Computed values

Compound & Space group & Case & Theory & Remark & Result & experimental value \\
\hline
AuCuCs2Cl2Br4 & I4/mmm, #139 & -2% [100] uniaxial strain & hybrid DFT (HSE06) & - & volume 33.4 Å³/atom & - \\
WOCl2 & C2/m & at 1.5 GPa & rev-vdW-DF2 & - & volume 18.2 Å³/atom & - \\
C6BrI2N3O6 & C2, #5 & - & HSE06+D3(BJ) & - & computed band gap 3.07 eV & - \\
In5N2P2Sb & R3m & - & mBEEF & doubtful: it includes the strain energy of another functional's geometry & formation energy 0.08 eV/atom & - \\
Sc3Ni2Cu & P-3m1 & -2.4% biaxial strain in the (0001) plane & DFT (PBEsol) & - & density of states within about 0.4 eV of the Fermi level 0.702 states/eV per atom; energy relative to the unstrained cell 10.91 meV/atom; mean in-plane stress, positive in tension -4.851 GPa & - \\
A15 RuCr3 & - & - & PET-OMat-S (machine-learned potential) & - & bulk modulus 232 GPa & - \\
Al3PtNi2 & P3m1, #156 & (10-10) in-plane biaxial strain of +1%, no out-of-plane cell relaxation & DFT (r2SCAN) & - & density of states within about 0.2 eV of the Fermi level 0.472 states/eV per atom; energy relative to the unstrained cell 2.986 meV/atom; mean in-plane stress, positive in tension 3.514 GPa & - \\
Nb4B2GeSe & P-6m2, #187 & - & DFT (PBEsol) & - & volume 14.6 Å³/atom & - \\
SnMn3 & Fm-3m, #225 & -4.5% [001] uniaxial strain & hybrid DFT (HSE06) & not the ground state; doubtful & volume 18.2 Å³/atom & unstrained SnMn3 (P63/mmc): volume = 15.77 Å³/atom (diffraction) \\
CuAu-type PtNi & - & - & r2SCAN+SOC & - & density of states within about 0.2 eV of the Fermi level 1.014 states/eV per atom; largest spin moment on one atom 0.862 μB; largest orbital moment on one atom, in size 0.065 μB & Ni0.5Pt0.5 (alloy, Fm-3m): ordered moment = 0.28 μB (for Ni, magnetic diffuse neutron scattering) \\
PdCrP & P-62m, #189 & UUD spin structure & DFT-LDA & - & magnetic moment 0.32 μB/atom & - \\
MoHfSnS6 & P3m1, #156 & under 4 GPa & rVV10 & - & volume 19.9 Å³/atom & - \\
C18H16N4O2 & P-1 & at 4 GPa & optB86b-vdW & doubtful & hole mass (harmonic mean over directions) 3.205 m_e & - \\
ordered GaP0.2As0.8 & R-3m, #166 & lattice fixed to that of In5PAs4 & DFT (PBEsol) & - & density of states within about 0.2 eV of the Fermi level 0.660 states/eV per atom & - \\
Y2Ni3MnGe4 & P-4m2 & - & DFT (r2SCAN) & - & density of states within about 0.2 eV of the Fermi level 0.464 states/eV per atom; spin polarisation near the Fermi level 1.46 %; largest spin moment on one atom 3.564 μB & - \\
FeV2TeSe5 & Cm & on the lattice of FeV2TeS5 & vdW-DF2 & - & magnetic moment 0.21 μB/atom & - \\
PtSn3S8 & P-3m1, #164 & - & r2SCAN+D3(BJ) & doubtful & volume 21.8 Å³/atom & - \\
VTaHf5C3 & P3m1, #156 & under 1.5 GPa & DFT (r2SCAN) & - & density of states within about 0.2 eV of the Fermi level 0.390 states/eV per atom; spin polarisation near the Fermi level 16.59 %; largest spin moment on one atom 2.046 μB & - \\
Sn6Se5Te & P-3m1, #164 & - & DFT (PBEsol) & - & volume 27.0 Å³/atom & - \\
Ga4AlInN6 & R3 & +2% biaxial strain in the (11-20) plane & hybrid DFT (HSE06) & - & volume 12.1 Å³/atom & - \\
MnCr2ZrO8 & Cm, #8 & - & DFT (r2SCAN) & - & volume 11.8 Å³/atom & - \\
Cd2ZnS3 & Cc & - & r2SCAN0 & - & computed smallest direct gap 3.464 eV & - \\
In2CuNaSe2Te2 & C2, #5 & - & DFT (r2SCAN) & - & mean distance from the Na site to its 4 nearest neighbours 2.884 Å & - \\
CaLa3Pt2Si2 & Cm & - & PET-MAD-S 1.6 (machine-learned potential) & - & formation energy -0.99 eV/atom & - \\